Simulation summary

Task: estimate the GGA-PBE result for substitutional Zn on the Ni site (Zn(Ni)) in NiPtGe (space group I-4m2, No. 119) (20% Zn).
Answer: density of states within about 0.4 eV of the Fermi energy 0.379 states/eV per atom

Experiment gives CdTe (F-43m) a volume of 34.01 Å³/atom (diffraction).
Task: estimate the PET-MAD-S 1.6 (machine-learned potential) result for CdTe.
Answer: mean atomic volume 35.2 Å3/atom

Q: What does r²SCAN give for substitutional Cl on the S site (Cl(S)) (site 2 of 5) in a sheet of ordered Hf0.4Zr0.6S2 (1 in 20)?
A: The ΔE_sub is -0.19 eV.

Q: What does GGA-PBEsol give for Zn2Li2SbP (space group P-4m2, No. 115) (remark: doubtful: the gap is so narrow that the bands may be inverted)?
A: The electron effective mass m* is 0.08 mₑ.